monoclinic ordered Ga0.25Al0.75P0.5As0.5 in No. 6, +2.4% axial strain in the [001] direction by HSE06@PBE -> calculated direct band gap 1.935 eV
cubic lanthanum aluminum oxide, (111)-plane biaxial strain: -1.2% by GW (G0W0 from PBE) -> calculated direct band gap 4.929 eV; vs experimental value: unstrained LaAlO3 (R-3c): band gap = 5.6 eV (single crystal, optical measurement)
2H-Si0.5Ge0.5 by DFT-r2SCAN -> calculated direct band gap 0.779 eV
hexagonal gallium(III) nitride (GaN) in No. 194 by HSEsol -> calculated direct band gap 2.579 eV; vs experimental value: GaN (hexagonal, P63mc): band gap = 3.4 eV
Mg2ZnCl6, two-dimensional (2D) nanosheet by HSE06@PBE -> calculated direct band gap 6.278 eV
Mg2Cd4Se3Te3 in P3m1 by RPBE+D3 -> calculated direct band gap 0.762 eV
tetragonal LiSrGaP2 in No. 119, +1% axial strain in the [110] direction by HSE06@PBE -> calculated direct band gap 1.543 eV
tetragonal ordered BaZr0.5Ti0.5O3 in No. 123 by WC -> calculated direct band gap 2.000 eV